DFT results

compound  symmetry  system  theory  calculated min. direct gap [eV]  measured
Li4CaN2  I41/amd  -  PBE+D3  1.586  -
2H-silicon carbide(10-10)  P63mc  hydrogen-terminated film, 8.0 Å thick  DFT-PBE  3.194  bulk SiC (3C, F-43m): smallest direct gap = 6.0 eV (298 K)
4H-tin disulfide  -  -  HSE06@PBE  2.205  SnS2 (CdI2 type, P-3m1): smallest direct gap = 2.88 eV (single crystal, forbidden direct transitions, optical absorption)
BiSbS3  R3m  2D form, 2-layer-thick film  GLLB-SC  1.242  -
InS (indium monosulfide)  R3m  2D form, 2-layer-thick film  HSE06@PBE  2.097  bulk InS (orthorhombic, Pnnm): smallest direct gap = 2.58 eV (single crystal, 10 K, optical absorption)
In2GaP3(100)  I-4m2  film thickness 6.1 Å  DFT-r2SCAN  1.103  -
Bi2Sb2SeTe5  C2/m  sheet, 1 layer  DFT-HSE06  1.377  -
AlSb (aluminum antimonide)  -  (110) surface, film thickness 15.2 Å  DFT-r2SCAN  1.474  AlSb (F-43m): smallest direct gap = 2.22 eV (single crystal, 300 K, p-type, electroreflectance)
CdI2-type tin diselenide  -  2D form, 1-layer slab  PBE+D3  1.100  bulk SnSe2 (P-3m1): smallest direct gap = 1.62 eV (optical measurement)
MgHg2S2Se(11-20)  P3m1  film thickness 6.3 Å  DFT-HSE06  2.269  -
Y2GaInN4  R-3m  -  DFT-PBEsol  1.805  -
Mg3SSeTe(11-20)  P3m1  film thickness 8.5 Å  DFT-r2SCAN  2.931  -